At the HSE06 level, orthorhombic PS4SrTl (Pnma) shows an electronic band gap at the HSE06 level of 2.85 eV.
According to HSE06, hexagonal lead sulfide (P63/mmc) has an electronic band gap at the HSE06 level of 0.33 eV. In experiments on PbS (rock salt), the band gap is 0.4 eV (end member of PbS-SrS alloy series).
According to HSE06, Na5Bi2H (Amm2) has an electronic band gap at the HSE06 level of 0.32 eV.
At the HSE06 level, monoclinic BK2NaP2 (C2/m) shows an electronic band gap at the HSE06 level of 2.54 eV.
According to HSE06, triclinic Lu2O9Zr3 (P1) has an electronic band gap at the HSE06 level of 5.65 eV.
At the HSE06 level, NiP4 (I41/a) shows an electronic band gap at the HSE06 level of 0.44 eV.
At the HSE06 level, TlCrSe2 (R3m) shows an electronic band gap at the HSE06 level of 0.00 eV.
According to HSE06, monoclinic antimony sulfoiodide (C2/m) has an electronic band gap at the HSE06 level of 1.96 eV. Measurements on SbSI (phase not stated) find an optical gap of 1.92 eV (optical absorption).
According to HSE06, trigonal As2HgO6 (P-31m) has an electronic band gap at the HSE06 level of 2.64 eV.
According to HSE06, monoclinic nickel diphosphide has an electronic band gap at the HSE06 level of 1.21 eV. As measured, it has a band gap of 0.73 eV (optical absorption edge at room temperature).
At the HSE06 level, tetragonal AgBi3Cs (I4mm) shows an electronic band gap at the HSE06 level of 0.00 eV.
According to HSE06, cubic Na3SbSe3 (P213) has an electronic band gap at the HSE06 level of 2.75 eV.